Compound & Symmetry & System & experiment & Functional & Remark & Result \\
\hline
triclinic ordered Ge$_{0.3}$Si$_{0.7}$ & No. 1 & - & Ge0.3Si0.7 (alloy, amorphous): optical gap 1.5 eV (film, hydrogenated (a-SiGe:H), Tauc plot) & PBEsol & doubtful & calculated widest gap near the Fermi level 0.407 eV; calculated gap between filled and empty levels 0.407 eV \\
beta-Si$_{3}$N$_{4}$ & No. 176 & Ge replacing Si (Ge$_{\mathrm{Si}}$), 1 in 12 & - & PET-OMat-S (machine-learned potential) & - & substitution energy 2.55 eV \\
orthorhombic RhCoCuNi intermetallic & No. 25 & - & - & PET-OMat-S (machine-learned potential) & - & energy of mixing from RhCo2Ni and RhCu2Ni in the Pmm2 structure 69.44 meV/atom \\
orthorhombic Al$_{2}$GaNAs$_{2}$ (100) surface & No. 44 & 5.7 Å film & - & PET-OMAD-S (machine-learned potential) & - & surface energy 0.77 J/m2 \\
AuSn4 & - & (001) film, about 10 Å thick, with Sb for the outermost Sn & - & rev-vdW-DF2 & - & work function 4.37 eV \\
InGaAlP3 & Imm2 & neutral Al interstitial, 30-atom cell, from the pure elements & - & PBE & - & formation energy 3.34 eV \\
CuPN2 & I-42d & - & a = 4.503, c = 7.616 Å (powder X-ray diffraction) & r2SCAN & - & lattice constant a 4.460 Å; lattice constant c 7.671 Å; density 5.333 g/cm³; mean distance to the nearest neighbour 1.757 Å; shortest distance between two atoms 1.643 Å \\
trigonal PtSeTe & No. 156 & 2D sheet, 4 layers & - & LDA & - & density of states within about 0.2 eV of the Fermi level 0.318 states/eV per atom \\